{"formula": "LaCu₃Si₂", "sg": "P6/mmm, No. 191", "xc": "PBE", "net spin moment [μ_B/atom]": 0.00}
{"formula": "CaYAu2Si2", "sg": "P-6m2", "xc": "r²SCAN", "net spin moment [μ_B/atom]": 0.00}
{"formula": "MgBeSe2", "sg": "I-42d", "xc": "DD-r2SCANH with spin-orbit coupling", "energy by which the lowest direct gap exceeds the band gap with the DD-r2SCANH functional [eV]": 0.00}
{"formula": "Mn₄P₂S", "sg": "R-3m, No. 166", "xc": "r2SCAN+rVV10", "mass per unit volume [g/cc]": 4.52, "cohesive energy [eV atom⁻¹]": 4.09}
{"formula": "LiCoF₄", "sg": "Pnc2, No. 30", "experimental value": "LiCoF4 (P21/c): volume 10.65 Å³/atom (diffraction)", "xc": "PBE+U", "mean atomic volume [Å^3/atom]": 11.1}
{"formula": "Y₃ScO₆", "sg": "R-3, No. 148", "xc": "r²SCAN", "computed energy band gap [eV]": 5.20}
{"formula": "rutile MgF2", "sg": "P42/mnm", "experimental value": "bulk modulus 100.99 GPa (rutile, single crystal, 298 K, adiabatic, Hill average from single-crystal constants, ultrasonic pulse)", "xc": "PBE", "bulk modulus B0 [GPa]": 91}
{"formula": "Na₂Au₃Pb", "sg": "R-3m, No. 166", "xc": "r²SCAN", "mean atomic volume [Å^3/atom]": 22.4}
{"formula": "NiRhCl6", "sg": "P312", "xc": "r2SCAN+U", "mass per unit volume [g/cc]": 3.41, "formation energy ΔEcp relative to the most competing phases [meV atom⁻¹]": 29, "N(EF) [per eV per atom]": 0.72}
{"formula": "BaYCuTe₃", "sg": "Cmcm, No. 63", "xc": "PBEsol", "ΔHf [eV atom⁻¹]": -1.26}
{"formula": "ClO₂F", "sg": "P1, No. 1", "xc": "r2SCAN+rVV10", "net spin moment [μ_B/atom]": 0.00}
{"formula": "MnFeCrS4", "sg": "Imma", "case": "transition: Curie", "xc": "r2SCAN fit to orders, mean field", "MFA Curie temperature from a fit to different magnetic orderings [K]": 1281}